Calculated properties

Crystal	Space group	Case	Theory	Remark	Result	observed
rhombohedral Sr2AsI	R-3m	+3% uniaxial strain along [1-100]	DFT (r2SCAN)	-	atomic volume 37 Å³ per atom	-
Ge2S3Se	Pm	-2% biaxial strain in the (100) plane	r²SCAN+rVV10	without LO-TO splitting	top zone-centre optical mode 396 cm^-1	-
Pd2AuAl	P4/mmm	-	DFT (LDA)	-	K0 197 GPa	-
tetragonal indium phosphate	I41/amd	-	DFT-PBEsol	-	atomic volume 11 Å³ per atom	InPO4 (Cmcm): volume 11.75 Å³/atom (diffraction)